crystal & space group & case & measured & theory & volume [Å³/atom] \\
\hline
LaSiGe & P2/c & 2/2 SL & - & PET-MAD-S 1.6 (machine-learned potential) & 22.5 \\
ZnCdHg2S4 & Pm & 3/3 SL & - & PW91 & 25.1 \\
cubic perovskite CsHgF3 & Pm-3m & - & volume = 19.09 Å³/atom (diffraction) & DFT (PBE) & 20.4 \\
FeCoNi & Pmm2 & 1 + 1 superlattice & - & DFT (r2SCAN) & 11.1 \\
W2CrMoN4 & P-6m2 & 2/2 SL & - & DFT (PBEsol) & 9.5 \\
ScInO3 & P3m1 & 1 + 1 superlattice & - & DFT (PBEsol) & 11.7 \\
Sn2Pb2Se2TeS & P4/mmm & 3 + 3 superlattice & - & DFT (r2SCAN) & 29.2 \\
Li2SrTaNbO7 & I4mm & 1/1 SL & - & SevenNet-0 (machine-learned potential) & 12.3 \\
Sr2ZrTiO6 & P4/mmm & 2/2 SL & - & SevenNet-0 (machine-learned potential) & 13.6 \\
titanium monosulfide (TiS) & Cmcm & - & TiS (R-3m): volume = 14.86 Å³/atom (diffraction) & DFT (LDA) & 13.9 \\
GaAlAsP & Pmm2 & 3 + 3 superlattice & - & MACE-MPA-0+D3(BJ) (machine-learned potential) & 21.5 \\
Pt2GeSi & Pmc21 & - & - & DFT (r2SCAN) & 15.8 \\